First-principles data

ZnAl2O4 spinel (Fd-3m, No. 227)
functional: r²SCANh
a-axis length: 8.058 Å
observed: a = 8.086 Å (spinel, X-ray diffraction)

orthorhombic KClO4 (Pnma, No. 62)
functional: LDA
enthalpy of formation: -1.0 eV/atom
observed: formation enthalpy = -432.75 kJ/mol (298 K)

monoclinic PbCu2O2 (C2/c, No. 15)
functional: AM05
a-axis length: 8.107 Å
lattice constant b: 8.249 Å
lattice parameter c: 6.040 Å
angle β between lattice vectors a and c: 132.73 °
observed: a = 8.223, b = 8.289, c = 6.015 Å (diffraction, on the paper's own axes)

cotunnite-type CaH2
functional: PBE
a-axis length: 5.901 Å
lattice constant b: 3.571 Å
lattice parameter c: 6.766 Å
observed: a = 5.945, b = 3.592, c = 6.805 Å (powder X-ray diffraction, on the paper's own axes)

double perovskite Ba2CoWO6
functional: r²SCAN+D3, with HSE06's ε∞
static k value: 22
observed: Ba(Co0.5W0.5)O3 (alloy, Fm-3m): static permittivity = 19 (ceramic, at microwave frequency)

half-Heusler TiNiSn (F-43m)
functional: r²SCAN+D4
enthalpy of formation: -0.6 eV/atom

monoclinic K2EuGeSe5 (P2_1/c, No. 14)
functional: optB88-vdW
cell volume per atom: 29 Å3/atom
observed: volume = 29.22 Å³/atom (167 K, diffraction)

orthorhombic LiEuPSe4 (Ama2, No. 40)
functional: vdW-DF3-opt2
cell volume per atom: 25 Å3/atom